formula & space group & case & lab value & functional & remark & result \\
\hline
TlAg₃Cu₄Al₈Te₁₆ & P1, No. 1 & non-spin-polarized & - & HSEsol & - & calculated Eg 1.54 eV \\
(110)-oriented In₅As₃S₃ surface & Pmm2, No. 25 & - & - & r²SCAN & - & surface energy γ 0.58 J/m^2 \\
HgAlI4 & P-1 & - & - & r2SCAN+rVV10 & - & mean atomic volume 38.5 Å³/atom \\
Hg3(BO3)2 & R-3c & (0001) surface & - & r2SCAN+rVV10 & - & semilocal electron affinity χ = E_vac − EC 3.83 eV; ionization potential (semilocal DFT) 6.76 eV \\
KCuTe₂ (potassium copper telluride) & P4₂/ncm, No. 138 & - & - & r2SCAN+rVV10 & - & mean atomic volume 31.7 Å³/atom \\
Ti₅Ge₄ (titanium germanide) & Pnma, No. 62 & Oᵢ & - & r²SCAN & - & single-atom oxygen binding energy in the host 2.65 eV; relaxation volume of one O interstitial 8.1 Å^3; O-induced change in net cell magnetic moment (one atom added) 0.00 μ_B \\
Ti₂ZnN (titanium zinc nitride) & Cmcm, No. 63 & (150) surface plane & - & r2SCAN+rVV10 & - & vacuum work function 3.81 eV \\
Zr₂Se (zirconium selenide) & Pnma, No. 62 & - & - & r²SCAN & - & calculated Eg 0.00 eV \\
Ca2Rh3Sb & R-3m & temperature: 1600 & - & PET-MAD, by classical dynamics at 300 K & - & linear thermal expansivity at 300 K by molecular dynamics using a universal machine-learned force field 13.2 10⁻⁶/K \\
In2IrO6 & P321 & - & - & r²SCAN & - & mean atomic volume 12.2 Å³/atom \\
delafossite PdCrO₂ & - & - & - & r²SCAN & - & mean atomic volume 11.2 Å³/atom \\
Mg₂IrSn intermetallic & P6₃/mmc, No. 194 & - & - & r²SCAN & - & mass per unit volume 7.79 g/cm^3; formation energy with respect to competing phases -93 meV/atom; cohesive energy per atom 3.90 eV atom⁻¹; D(EF) 0.37 per eV per atom \\
Pt₅Ge₂ (platinum germanide) & C2/c, No. 15 & - & - & r²SCAN & - & lowest energy change on exchanging the positions of two dissimilar atoms 1.59 eV \\
Ga3W(NO2)4(NO3)16 & P1 & (010) surface & - & r2SCAN+rVV10 & perhaps lowered by a distortion & surface energy γ 0.18 J/m^2 \\
LaRh₃Zn₂ intermetallic & P6/mmm, No. 191 & - & - & r²SCAN & - & shear modulus 61 GPa; E 161 GPa \\
Ga₅Ge (gallium germanide) & Cmmm, No. 65 & (100) surface plane & - & r²SCAN & - & surface energy γ 0.35 J/m^2 \\
Hf₂In intermetallic & I4/mcm, No. 140 & - & - & r²SCAN & - & shear modulus 51 GPa; E 132 GPa \\
LiSrN (lithium strontium nitride) & Pnma, No. 62 & - & - & r²SCAN & - & mass per unit volume 3.64 g/cm^3; formation energy with respect to competing phases -12 meV/atom; cohesive energy per atom 3.33 eV atom⁻¹ \\
HfSb (hafnium antimonide) & P2₁3, No. 198 & - & - & r²SCAN & - & calculated Eg 0.00 eV \\
beta1-Ni₃Si & - & - & formation enthalpy -149 kJ/mol (298 K) & r²SCAN & - & formation energy -0.44 eV atom⁻¹ \\
LiRuP (lithium ruthenium phosphide) & P4/nmm, No. 129 & - & - & r²SCAN & - & bulk modulus 89 GPa \\
Y₆Bi₁₇WO₃₆ (yttrium bismuth tungsten oxide) & P1, No. 1 & - & - & r²SCAN & the magnetic order is undecided & net magnetization 0.02 μB per atom \\
Ba₄InI₃ (barium indium iodide) & P2/c, No. 13 & - & - & r2SCAN+rVV10 & - & net magnetization 0.05 μB per atom \\
G-phase Ti₆Ni₁₆Si₇ & - & - & - & PBEsol & - & mass per unit volume 6.99 g/cm^3; formation energy with respect to competing phases -57 meV/atom; D(EF) 0.60 per eV per atom \\
MoMn₃B₄ (molybdenum manganese boride) & Pm, No. 6 & - & - & r²SCAN & - & mean atomic volume 9.1 Å³/atom \\
BiTaO₄ (bismuth tantalum oxide) & P1̄, No. 2 & - & - & r²SCAN & - & hole polaron level depth (ε_pol − E_VBM) 1.00 eV; self-trapping energy of the hole polaron 0.30 eV \\
Mo₃₁O₄₅(SO₃) & R3, No. 146 & - & - & r2SCAN+U & - & mass per unit volume 6.50 g/cm^3; formation energy with respect to competing phases 67 meV/atom \\
Heusler Co2TiSn & Fm-3m & - & formation enthalpy -154 kJ/mol (powder, 298 K, high-temperature direct synthesis calorimetry) & r²SCAN & - & formation energy -0.37 eV atom⁻¹ \\
EuCuGa2 & Cmcm & - & - & r2SCAN+rVV10 & - & bulk modulus 66 GPa \\
Hf4C3N & R-3m & (01-18) surface & - & r²SCAN & - & r2SCAN energy change on adsorption of H₂O without dissociation -0.82 eV \\
Zn₂SiO₄-III & Pnma, No. 62 & - & Zn2SiO4 (willemite, R-3): density 4 g/cm³ (specific gravity of mineral) & r²SCAN & - & mass per unit volume 4.27 g/cm^3; formation energy with respect to competing phases 14 meV/atom; cohesive energy per atom 4.96 eV atom⁻¹ \\
rocksalt NbN & - & - & - & r2SCAN+rVV10 & - & net magnetization 0.00 μB per atom \\